Experimentally, Co2Al5 (P63/mmc) has a Debye temperature of 601 K (single crystal, calorimetric, relaxation calorimetry). Within PBE0, Co2Al5 [P63/mmc] is found to have a Debye temperature (ΘD) of 654 K.
As measured, Tl2TeI6 (P21/c) has an optical gap of 1.47 eV (optical). Within vdW-DF3-opt2, Tl2TeI6 [P21/c] is found to have a computed minimum direct energy gap of 1.49 eV.
orthorhombic palladium diselenide (single point on the r2SCAN geometry) was studied in B3LYP (remark: it relaxed far from the starting structure), where its computed minimum direct energy gap equals 1.95 eV.
In experiments on Fe3Al2Si3O12 (Ia-3d), the volume is 9.57 Å³/atom (293 K, diffraction). Within r²SCAN, Fe3Al2Si3O12 [Ia-3d] is found to have an atomic volume of 9.5 Å^3/atom.
When NaI (Fm-3m) is measured, the zone-centre TO phonon is 117 cm⁻¹ (infrared reflectivity oscillator fit). Within optB86b-vdW, sodium iodide [Fm-3m] is found to have a frequency of the q = 0 transverse optical mode of 121 cm⁻¹.
Within revPBE, TiBr2 [P-3m1] is found to have a spin moment per Ti atom of 1.44 μB.
Within PBE0, tantalum tetrachloride [C2/m] is found to have a computed bandgap energy of 3.04 eV.
In experiments on KBiSe2 (R-3m), the volume is 30.22 Å³/atom (298 K, diffraction). KBiSe2 [R-3m] was studied in revPBE, where its atomic volume equals 32.5 Å^3/atom.
Experimentally, Cs2HgSn3Se8 (P212121) has a band gap of 1.96 eV (orthorhombic). Cs2HgSn3Se8 [P212121] (at the r2SCAN+rVV10 geometry) was studied in TASK, where its computed bandgap energy equals 1.99 eV.
Within PBE0, BaMn2As2 [I4/mmm] is found to have a computed minimum direct energy gap of 2.04 eV.
Within vdW-DF2, K2EuSiSe5 [P21/c] is found to have a spin moment per Eu atom of 6.78 μB.
Experimentally, La5Si3 (I4/mcm) has a = 7.953, c = 14.04 Å (Cr5B3 type). La5Si3 [I4/mcm] was studied in r²SCAN, where its unit cell dimension a equals 8.035 angstrom and its cell length c equals 14.037 angstrom.
Within MS2, uranium diarsenide [P4/nmm] is found to have a magnetic moment per atom of 0.54 μ_B/atom.
When FeCr2O4 (Fd-3m) is measured, the saturation moment per atom is 0.12 μB (spinel, 4 K). chromite (FeCr2O4) was studied in HSEsol (remark: in its own antiferromagnetic order), where its magnetic moment per atom equals 0.00 μ_B/atom.
Experiment gives Re3B (Cmcm) a bulk modulus of 393 GPa (synchrotron X-ray diffraction under pressure). Within RPA, Re3B [Cmcm] (on the r2SCAN structure) is found to have a bulk modulus of 388 GPa.
O3-LiVO2 was studied in revPBE+D3, where its longitudinal elastic wave velocity equals 7.63 km s⁻¹, its transverse sound velocity vt equals 4.61 km s⁻¹ and its Debye temperature (ΘD) equals 747 K.
Experiment gives IrSi3 (P63mc) a volume of 13.57 Å³/atom (diffraction). Within GGA-PBEsol, iridium trisilicide [P63mc] is found to have an atomic volume of 15.3 Å^3/atom.
In experiments on CaCO3 (R-3c), the C33 is 84.3 GPa (calcite, single crystal), the C44 is 33.5 GPa (calcite) and the C66 is 43.7 GPa (calcite, single crystal). calcite CaCO3 [R-3c] was studied in GGA-PBEsol, where its elastic tensor component C33 equals 86.1 GPa, its elastic tensor component C44 equals 34.2 GPa and its elastic tensor component C66 equals 45.6 GPa.
Experimentally, CeIn3 (Pm-3m) has an ordered moment of 0.65 μB (AuCu3 type, for Ce). CeIn3 [Pm-3m] was studied in BLYP, where its spin moment per Ce atom equals 0.97 μB.
Within B3LYP, cobalt bromide [P-3m1] (remark: it relaxed far from the starting structure) is found to have a magnetic moment per atom of 1.00 μ_B/atom.
In the lab, LaB4 (P4/mbm) shows a volume of 11.21 Å³/atom (diffraction). Within HSE, LaB4 [P4/mbm] is found to have an atomic volume of 11.1 Å^3/atom.
Ba2Cu3O4Cl2 [I4/mmm] was studied in r2SCAN0, where its enthalpy of formation equals -1.91 eV/atom.
scandium aluminate perovskite was studied in GGA-PBE, where its elastic tensor component C33 equals 376 GPa, its elastic tensor component C44 equals 111 GPa and its elastic tensor component C66 equals 147 GPa.
Measurements on SnF4 (I4/mmm) find a formation enthalpy of -1188 kJ/mol (298.15 K). Within SCAN, tin(IV) fluoride [I4/mmm] is found to have an enthalpy of formation of -2.59 eV/atom.